LDA predicts that WMo2 (space group Fmmm, No. 69) has a density of states within about 0.2 eV of the Fermi level of 0.558 states/eV per atom and a mean Fermi velocity of 7.561 10⁵ m/s. PET-OMAD-S (machine-learned potential) gives Si6Ge5Sn (space group Cm, No. 8) (+1.5% shear strain between [010] and [100]) an energy relative to the unstrained cell of 0.525 meV/atom and a shear stress of 0.476 GPa. PBE predicts that SrPbFe4O6 (space group Cmmm, No. 65) (remark: doubtful) has a largest spin moment on one atom of 2.858 μB. vdW-DF-cx gives ordered SrHf0.5Zr0.5O3 (space group P4/mmm, No. 123) a calculated smallest direct gap of 3.699 eV. PBE gives Co2RhNiP2 (space group P-62m, No. 189) a volume of 11.7 Å³ per atom. HSE06 predicts that MgGe2TeO6 (space group Fm-3m) has a calculated band gap of 3.40 eV. PBE predicts that Fe2CoIn (space group P4/mmm, No. 123) has a volume of 13.7 Å³ per atom. PET-OMAD-S (machine-learned potential) predicts that VNbC2 (space group P4/mmm, No. 123) (on the lattice of ZrNbC2) has a bulk modulus of 150 GPa. LAK gives SiGe5Sb8 (space group Pm) (remark: doubtful: it includes the strain energy of another functional's geometry) an energy of formation of 0.35 eV per atom. PBE gives CaZn2Sb2 (space group P-3m1, No. 164) (+1.5% biaxial strain in the (0001) plane) a volume of 26.9 Å³ per atom. In the lab, unstrained CaZn2Sb2 (P-3m1) shows a volume of 25.50 Å³/atom (diffraction). PBEsol predicts that HfMo2N3 (space group P63/mmc) (+3% biaxial strain in the (11-20) plane, other dimensions held) has a density of states within about 0.4 eV of the Fermi level of 0.361 states/eV per atom, an energy relative to the unstrained cell of 45.63 meV/atom and a mean in-plane stress, positive in tension of 22.32 GPa. PBEsol predicts that ordered Sc0.5Ga0.5BN2 (space group Amm2, No. 38) has a mean electron mass of 0.58 electron masses. r2SCANh gives HfO2 (space group Pbcn) a calculated smallest direct gap of 6.249 eV. When HfO2 (phase not stated) is measured, the smallest direct gap is 5.9 eV. TASK gives CdCl2-type nickel chloride (-1% biaxial strain in the (0001) plane) a net moment of 0.67 μB per atom. PBE gives ZrTi3O8 (space group Cm) a lattice constant a of 12.57 Å, a lattice constant b of 3.827 Å, a lattice constant c of 6.733 Å, a density of 3.891 g/cm³, a mean distance to the nearest neighbour of 1.892 Å and a β of the conventional cell of 107.0 °. SCAN gives Sr2ZrNbO6 (space group I4/m, No. 87) a density of states within about 0.2 eV of the Fermi level of 0.250 states/eV per atom. PBE+U predicts that cubic lead titanate (space group Pm-3m, No. 221) has a volume of 12.5 Å³ per atom. When PbTiO3 (P4mm) is measured, the volume is 12.66 Å³/atom (90 K, diffraction). PBEsol predicts that W4Mo (space group R-3m) has a lattice constant a of 4.456 Å, a lattice constant c of 13.66 Å, a density of 17.63 g/cm³ and a mean distance to the nearest neighbour of 2.729 Å. PET-OMat-S (machine-learned potential) gives PdCoPt3Ni3 (space group Pmm2, No. 25) a bulk modulus of 199 GPa. PBE+U predicts that Sr2ZrTiO6 (space group P4/mcc) has a mean electron mass of 0.77 electron masses. HSE06@PBE predicts that barium zinc tungstate (Ba2ZnWO6) (space group Fm-3m, No. 225) (+2.4% uniaxial strain along [110]) has a calculated band gap of 4.77 eV. PBEsol predicts that Au2PdIn (space group P4/mmm, No. 123) (-1% biaxial strain in the (001) plane) has a lattice constant a of 4.032 Å, a lattice constant c of 4.178 Å, a density of 15.04 g/cm³, a mean distance to the nearest neighbour of 2.851 Å, a shortest distance from In to its first shell of neighbours of 2.851 Å and a longest distance from In to its first shell of neighbours of 2.903 Å. PBEsol gives MgLu2Al (space group Fm-3m) an energy of formation of -0.24 eV per atom. PBEsol gives LiAgCl2 (space group R-3m, No. 166) (+1.6% uniaxial strain along [1-100]) a calculated smallest direct gap of 2.873 eV.